formula; symmetry; system; functional; remark; result; lab value
orthorhombic CoFeB₂; Pmn2₁; uniaxially strained by +3% along [010]; GGA-PBEsol; -; net magnetic moment μ 0.3 Bohr magnetons per atom; -
orthorhombic Pb₂O₃; Cmcm; uniaxially strained by +2% along [100]; PBE+D3; -; volume 16 Å3/atom; unstrained Pb2O3 (P21/c): volume = 15.28 Å³/atom (diffraction)
hexagonal WSeTe; P6̄m2; -; PBE+D3(BJ); -; volume 22 Å3/atom; -
hexagonal WN; P6₃mc; (0001) biaxial strain, ε_∥ = +3%, ε_⊥ = 0; GGA-PBEsol; -; "D(E) averaged from about 0.2 eV below to about 0.2 eV above E_F 0.771 states/eV per atom; Fermi velocity averaged over the Fermi surface 3.531 10⁵ m/s; total energy per atom referenced to zero strain 38.16 meV atom⁻¹; mean in-plane stress (negative in compression) 16.55 GPa"; -
HfZrGe2O8; I-4; -; TPSS; -; calculated E_g 4.3 eV; -
Hg-1223 (Cu₃Ca₂Ba₂HgO₈); -; -; GGA-PBEsol; -; "a 3.841 Å; cell length c 15.96 Å; ρ_calc 6.164 g/cc; avg. NN distance r_NN 2.102 Å"; a = 3.85, c = 15.85 Å
monoclinic MoNbTa₂P₄; Pm; -; GGA-PBEsol; doubtful: it includes the strain energy of another functional's geometry; heat of formation -0.9 eV per atom; -
tetragonal Al₂Au₂Th; P4/nmm; -; GGA-PBEsol; -; heat of formation -0.7 eV per atom; -
zinc-blende ZnO; -; -; vdW-DF-C09; -; volume 12 Å3/atom; ZnO (P63mc): volume = 11.90 Å³/atom (293 K, diffraction)
rhombohedral Sb₂STe₂; R3m; (0001) biaxial strain, ε_∥ = +1%, ε_⊥ = 0; r²SCAN+rVV10; doubtful: the k-points may have missed a band edge, or a crossing of bands; calculated E_g 0.5 eV; -
PtSSe; -; sheet; GGA-PBEsol; -; hole effective mass (harmonic mean over directions) 0.836 mₑ; -
monoclinic GeSiO₄; C2; uniaxially strained by -4.5% along [001]; GGA-PBE; -; "total energy per atom referenced to zero strain 5.894 meV atom⁻¹; uniaxial stress (tension positive) -2.595 GPa"; -